Calculated properties

According to HSEsol, Ga₇Re(BF₄)₈ in P1, #1 has a V/N of 16 Å^3/atom.
According to r2SCAN, Ni₇Sn in P-6m2, #187 has a V/N of 12 Å^3/atom.
At the r2SCAN+rVV10 level, Ag₂MgGeSe₄ in Pc, #7 shows a V/N of 25 Å^3/atom.
According to r2SCAN+rVV10, Rb₄SrI₆ in R-3c, #167 has a V/N of 46 Å^3/atom.
At the r2SCAN+rVV10 level, Au in Fm-3m shows a V/N of 17 Å^3/atom. As measured, it has a volume of 16.96 Å³/atom (diffraction).
According to r2SCAN+rVV10, Sc₄GeS₃ in I4/mmm, #139 has a V/N of 18 Å^3/atom.
At the r2SCAN level, Zr5TiN6 in P63/mcm shows a V/N of 12 Å^3/atom.
At the r2SCAN+U level, Na₁₂Co₄GeO₄(CO₃)₄(PO₄)₃ in P1, #1 shows a V/N of 12 Å^3/atom.